First-principles data

[EAM (force field)] Ag3 Cu4 Pt1 (No. 160) (remark: without LO-TO splitting): maximum zone-center phonon frequency (no LO-TO splitting) = 257 cm^-1
[PBE] Al2 As4 Ga1 In3 P2 (No. 5): crystallographic density Dx = 4.522 g/cc, mean NN distance = 2.498 Å, cell parameter a = 5.867 Å, b-axis lattice constant = 17.61 Å, c = 5.897 Å, β (conventional cell) = 90.01 °
[optB88-vdW] C1 Si3 (No. 10): mean atomic volume = 15.3 Å³/atom
[PBE] ThCr2Si2-type LaCo2P2 (I4/mmm), Cl substituting for P, 25% Cl: near-Fermi-level density of states (DOS, window half-width ≈ 0.4 eV) = 0.833 states/eV per atom
[HSE06] Cl3 Sc1 (No. 148): computed band gap = 5.20 eV
[PET-OMat-S (machine-learned potential)] C3 Ti2 V1 (No. 71): E_form = -0.75 eV atom⁻¹
[PBE] Fe3CoNi2 (Pmmm), (110) surface, 4.1 Å film: work function Φ = 4.74 eV
[SevenNet-l3i5 (machine-learned potential)] Br2 Cl4 Rb2 Sn1 (No. 139): mean atomic volume = 33.4 Å³/atom
[EAM (force field)] NiAgAl2 (C2/m), (010) surface, 8.5 Å film: surface energy = 1.27 J m-2
[r2SCAN+D4] ordered Na₀.₇₅Li₀.₂₅H (No. 221) (remark: doubtful: the cell and its end members may not have kept one structure): LiH–NaH mixing energy (Fm-3m endmembers as reference) = 41.28 meV/atom
[PBEsol] Ag3 In1 (No. 164), neutral In vacancy defect (Vac(In)), in the silver-rich limit, using a cell of 36 atoms: formation energy E_f = 0.20 eV
[r2SCAN] 4H-SiC, Al substituting for Si (Al(Si)) (site 1 of 2), 1 of 16 replaced: ΔE_sub = 1.70 eV
[PBEsol] Fe6 Ge1 Li1 Si3 (No. 160): mean atomic volume = 11.7 Å³/atom
[PBEsol] BeCdZnSe3 (P3m1): mean atomic volume = 22.3 Å³/atom
[r2SCAN] γ''-FeN, (110) facet, 9.0-Å-thick slab (remark: doubtful: it includes the strain energy of another functional's geometry): surface energy = 1.81 J m-2
[r2SCAN+D3(BJ)] Se3 Zr1 (No. 11), two-dimensional structure, N = 2 layers: mean NN distance = 2.539 Å, vertical distance between the top and bottom atoms = 15.62 Å, average spacing between neighboring layers = 9.413 Å
[vdW-DF-cx] W4S5Se3 (P3m1), neutral W interstitial, 36-atom cell, from the pure elements (remark: doubtful: it includes the strain energy of another functional's geometry): formation energy E_f = 3.50 eV
[PBE] Co1 Fe1 Ni1, (010)-oriented film, thickness: approx. 9 Å, indexing: ordered cell, substitution: Ru for outermost Fe: net spin moment = 1.33 μB per atom
[PBE] CoPd (R-3m), (10-10) surface, 6.2 Å film: near-Fermi-level density of states (DOS, window half-width ≈ 0.2 eV) = 1.242 states/eV per atom, spin polarization near the Fermi level = -76.48 %, max. atomic spin moment ms = 1.985 μ_B
[PBEsol] Fe1 Sb2, (010)-oriented film, t ≈ 13 Å, outermost Sb atoms replaced with P: work function Φ = 4.69 eV
[PBE] ordered Mg₀.₅Zn₀.₅SiN₂ (No. 4), neutral N vacancy defect (Vac(N)) (site 4 of 4), 32-atom cell, μi = μi(pure element) (remark: doubtful: it includes the strain energy of another functional's geometry): formation energy E_f = 5.33 eV
[PBEsol] Bi1 O4 V1 (No. 125): total (electronic + ionic) dielectric constant = 64.8 [measured: Bi1 O4 V1 (monoclinic scheelite): static permittivity = 68 (ceramic, at microwave frequency)]
[PET-OMat-S+D3(BJ) (machine-learned potential)] S1 Si1 Zr1 (No. 129): mean atomic volume = 16.5 Å³/atom [measured: volume = 16.95 Å³/atom (diffraction)]
[PBEsol] Ce1 Pd2 Si2 (No. 139), Ga substituting for Si (Ga(Si)), doped at 1 in 10, biaxially strained by -1.6% in the (001) plane: near-Fermi-level density of states (DOS, window half-width ≈ 0.4 eV) = 1.605 states/eV per atom, spin polarization near the Fermi level = 14.93 %, max. atomic spin moment ms = 0.198 μ_B
[rVV10] GeSe (R3m): incompressibility = 38 GPa [measured: GeSe (Pnma): bulk modulus = 37.9 GPa]
[PBE+D3(BJ)] Mo1 S1 Se1 (No. 186), two-dimensional structure, N = 2 layers: mean NN distance = 2.446 Å, vertical distance between the top and bottom atoms = 9.461 Å, average spacing between neighboring layers = 6.217 Å
[RPBE] O6 Si2 Sn1 (No. 21): E_form = -2.06 eV atom⁻¹
[rev-vdW-DF2] BP (P63/mmc), Si substituting for P, 1 in 18: ΔE_sub = 1.72 eV
[rev-vdW-DF2] PtSeTe (P3m1), (11-20) surface, 9.8 Å film: work function Φ = 4.83 eV
[LDA] Ir3Ru (Imm2): near-Fermi-level density of states (DOS, window half-width ≈ 0.4 eV) = 1.054 states/eV per atom
[r2SCAN+D3(BJ)] 1T-HfS2 (P-3m1), sheet, 2 layers: harmonic average of the effective mass of holes over crystal directions = 0.273 m₀
[LDA] L21 TiRu₂Al, (110) facet, 17.0-Å-thick slab: computed band gap = 0.00 eV